First-principles data

In₃Ti (I4/mmm) | DFT-LDA (remark: doubtful: it includes the strain energy of another functional's geometry) | formation energy -0.13 eV/atom
SmScSi (I4/mmm), (001) surface, 7.8 Å film | DFT (PBEsol) | density of states within about 0.2 eV of the Fermi level 3.666 states/eV per atom | spin polarisation near the Fermi level 89.90 % | largest spin moment on one atom 5.667 μB
Ca₂Hf₃Ir₄Zr (C222) | MS2 (remark: doubtful: it includes the strain energy of another functional's geometry) | energy of mixing from CaHf2Ir2 and CaZr2Ir2 in the I4/mmm structure 1.114 meV/atom
Pd₃Sr₂ (Cmce), (1 1 0) slab, 7.2 Å slab | r2SCAN+D3(BJ)-ATM | density of states within about 0.2 eV of the Fermi level 0.397 states/eV per atom
MgLa5Sc2 (I4mm), In substituting for Mg, 1 in 4 | DFT (PBEsol) | density of states within about 0.4 eV of the Fermi level 1.359 states/eV per atom
BaIn₂O₄ (Fd-3m) | HSE06 hybrid DFT | calculated band gap 3.06 eV; vs measured: BaIn2O4 (monoclinic, P21/c): band gap = 2.8 eV (powder, diffuse reflectance)
AlFe₆Sn (P4/mmm) | PBEsol+DMFT | largest lasting moment of a d shell in the paramagnet 2.398 μB | largest instantaneous moment of a d shell 2.649 μB
Al₅Mo (P6₃22), substitutional copper on the molybdenum site, sublattice concentration 1/8 | HSE06 hybrid DFT (remark: doubtful) | substitution energy 2.34 eV
As₂Ga₅P₂Sb (C2) | r2SCAN meta-GGA | longitudinal speed of sound in a polycrystal 5.257 km/s | transverse speed of sound in a polycrystal 3.115 km/s | elastic Debye temperature 362.4 K
Bi₂Ge₂Se₅ (Cm), (0 1 0) slab, 11.5 Å slab | HSEsol | calculated smallest direct gap 1.506 eV
Pt₃Se₇TeZr (P3m1), substitutional bromine on the selenium site (site 7 of 7), sublattice concentration 1/21 | HSE06+D3(BJ) | density of states within about 0.4 eV of the Fermi level 0.229 states/eV per atom
Sn2Pt2S7Te (Cm), neutral S vacancy (site 5 of 5), 24-atom cell | DFT (PBEsol) | calculated widest gap near the Fermi level 0.254 eV | calculated gap between filled and empty levels 0.254 eV
InPd₃ (Pm-3m), substitutional lutetium on the indium site, sublattice concentration 1/8 | r2SCAN meta-GGA | lattice constant a 4.005 Å | mean distance from the doped site to its 12 nearest neighbours 2.849 Å | change in volume per atom 0.455 %
BaCaIr₂N₂ (P-4m2), neutral barium vacancy, 24-atom supercell, elemental reference states | HSE06 hybrid DFT (remark: doubtful: it includes the strain energy of another functional's geometry) | formation energy 4.26 eV
Pt3B (P6322) | DFT (PBEsol) | density of states within about 0.4 eV of the Fermi level 0.415 states/eV per atom
CaPbSTe (P4/mmm) | MS0 | energy of mixing from CaPbTe2 and CaPbS2 in the P4/mmm structure 119.6 meV/atom